Computed values

1. WMo2ReS8 (space group Imm2, no. 44), +2.4% biaxial strain in the (010) plane, other dimensions held: GFN1-xTB (tight binding) (remark: doubtful: it relaxed to a cell whose proportions differ from the given one's by over 8%) density of electronic states g(E) within roughly 0.4 eV on either side of the Fermi level 0.230 states/eV per atom, E_strained − E_unstrained 11.24 meV atom⁻¹, average in-plane stress (tensile positive) 4.210 GPa
2. ordered Ti1.5Zr0.5NbN3 (space group P3m1, no. 156), at 12 GPa: r²SCAN density of electronic states g(E) within roughly 0.4 eV on either side of the Fermi level 0.401 states/eV per atom
3. Ru5CuAl6 (space group Cmmm), -3.6% uniaxial strain along [001], other dimensions held: PBE density of electronic states g(E) within roughly 0.4 eV on either side of the Fermi level 0.477 states/eV per atom
4. NbTi3O8 (space group P2/m), -1% biaxial strain in the (010) plane: vdW-DF-cx (remark: doubtful) density of electronic states g(E) within roughly 0.4 eV on either side of the Fermi level 0.326 states/eV per atom
5. InLiO (space group P4222, no. 93): r²SCAN density of electronic states g(E) within roughly 0.4 eV on either side of the Fermi level 0.281 states/eV per atom
6. ordered Pt2Ge0.25Si0.75 (space group P2/m, no. 10), -0.5% biaxial strain in the (001) plane: PBEsol density of electronic states g(E) within roughly 0.4 eV on either side of the Fermi level 0.256 states/eV per atom, E_strained − E_unstrained 0.902 meV atom⁻¹, average in-plane stress (tensile positive) -1.837 GPa
7. ordered Bi2Se0.75S0.25 (space group P3m1, no. 156), +1.6% uniaxial strain along [0001]: PW91 density of electronic states g(E) within roughly 0.4 eV on either side of the Fermi level 0.429 states/eV per atom
8. Nb3MoSi8 (space group P2/m): WC density of electronic states g(E) within roughly 0.4 eV on either side of the Fermi level 0.300 states/eV per atom
9. Co3NiSi8 (space group C2/m, no. 12), -1% uniaxial strain along [100]: LDA density of electronic states g(E) within roughly 0.4 eV on either side of the Fermi level 0.283 states/eV per atom
10. Co3Pd2Si10 (space group C2/m): PBE density of electronic states g(E) within roughly 0.4 eV on either side of the Fermi level 0.229 states/eV per atom
11. TiSn3S8 (space group Pm, no. 6): LDA (remark: doubtful) density of electronic states g(E) within roughly 0.4 eV on either side of the Fermi level 0.149 states/eV per atom
12. Mn2PtNi9 (space group P4/mmm): WC density of electronic states g(E) within roughly 0.4 eV on either side of the Fermi level 1.252 states/eV per atom, electron spin polarization in an energy window around EF -13.50 %, maximum spin magnetic moment on a single atom 3.066 Bohr magnetons
13. ordered W0.25Mo0.75N (space group P63mc, no. 186), at 5 GPa: BLYP density of electronic states g(E) within roughly 0.4 eV on either side of the Fermi level 0.398 states/eV per atom
14. ordered CuS0.5Se0.5 (space group P-6m2, no. 187): PBEsol density of electronic states g(E) within roughly 0.4 eV on either side of the Fermi level 0.322 states/eV per atom
15. Hf4Zr2CS5 (space group Cm, no. 8): AM05 density of electronic states g(E) within roughly 0.4 eV on either side of the Fermi level 0.405 states/eV per atom
16. Cu2SbBr (space group P3m1, no. 156), at 1 GPa: LDA density of electronic states g(E) within roughly 0.4 eV on either side of the Fermi level 0.382 states/eV per atom
17. HfMoN2 (space group P-3m1, no. 164), P-3m1 order with 8% unlike pairs: LDA density of electronic states g(E) within roughly 0.4 eV on either side of the Fermi level 0.417 states/eV per atom
18. VRu2IrO8 (space group Imm2), at 10 GPa: PBE density of electronic states g(E) within roughly 0.4 eV on either side of the Fermi level 0.510 states/eV per atom
19. La2FeAl8 (space group P4/mmm, no. 123): r²SCAN+rVV10 density of electronic states g(E) within roughly 0.4 eV on either side of the Fermi level 0.414 states/eV per atom
20. PtNi3 (space group C2/m, no. 12), spins ferromagnetic: PBE density of electronic states g(E) within roughly 0.4 eV on either side of the Fermi level 1.499 states/eV per atom, electron spin polarization in an energy window around EF -59.63 %, maximum spin magnetic moment on a single atom 0.762 Bohr magnetons
21. W3SnS5Se3 (space group P3m1, no. 156), -4.5% uniaxial strain along [11-20], other dimensions held: GFN1-xTB (tight binding) (remark: doubtful: it relaxed to a cell whose proportions differ from the given one's by over 8%) density of electronic states g(E) within roughly 0.4 eV on either side of the Fermi level 0.162 states/eV per atom, E_strained − E_unstrained 21.64 meV atom⁻¹, uniaxial normal stress (compression negative) -8.801 GPa
22. MoSiC2 (space group P3m1, no. 156), P3m1 order with 25% unlike pairs: r²SCAN density of electronic states g(E) within roughly 0.4 eV on either side of the Fermi level 0.388 states/eV per atom
23. NbVO4 (space group I41md), -4.5% uniaxial strain along [001], other dimensions held: PBEsol density of electronic states g(E) within roughly 0.4 eV on either side of the Fermi level 0.414 states/eV per atom, electron spin polarization in an energy window around EF 38.94 %, maximum spin magnetic moment on a single atom 1.063 Bohr magnetons, E_strained − E_unstrained 25.85 meV atom⁻¹, uniaxial normal stress (compression negative) -16.44 GPa
24. CuNiO2 (space group P2/m, no. 10), on the lattice of MnNiO2: LDA density of electronic states g(E) within roughly 0.4 eV on either side of the Fermi level 1.016 states/eV per atom, maximum spin magnetic moment on a single atom 0.000 Bohr magnetons
25. NbMoV2S8 (space group Pmmm, no. 47): WC density of electronic states g(E) within roughly 0.4 eV on either side of the Fermi level 0.735 states/eV per atom, electron spin polarization in an energy window around EF 5.41 %
26. W3AlC2 (space group P63/mmc, no. 194), +3.38% shear strain between [11-20] and [0001]: LAK density of electronic states g(E) within roughly 0.4 eV on either side of the Fermi level 0.624 states/eV per atom, E_strained − E_unstrained 3.224 meV atom⁻¹, shear component of the stress tensor 2.289 GPa
27. ordered Cd0.5Hg0.5Te (space group P4/mmm, no. 123): PW91 density of electronic states g(E) within roughly 0.4 eV on either side of the Fermi level 0.414 states/eV per atom
28. YScCo2Ga10 (space group Pmmm, no. 47): LDA density of electronic states g(E) within roughly 0.4 eV on either side of the Fermi level 0.300 states/eV per atom
29. Ca3Ru2 (space group P4132, no. 213): LDA density of electronic states g(E) within roughly 0.4 eV on either side of the Fermi level 0.954 states/eV per atom
30. LuLa4Sc3Si4 (space group C2/m), +1% uniaxial strain along [001]: r²SCAN density of electronic states g(E) within roughly 0.4 eV on either side of the Fermi level 0.979 states/eV per atom
31. CuMnSb (space group I-4m2, no. 119): PBE density of electronic states g(E) within roughly 0.4 eV on either side of the Fermi level 0.376 states/eV per atom, maximum spin magnetic moment on a single atom 3.944 Bohr magnetons; vs measured: CuMnSb (F-43m): ordered moment = 3.8 μB (single crystal, for Mn, single-crystal neutron diffraction at low temperature)
32. ReMoO6 (space group P4/mmm, no. 123): r²SCAN+rVV10 (remark: doubtful) density of electronic states g(E) within roughly 0.4 eV on either side of the Fermi level 0.148 states/eV per atom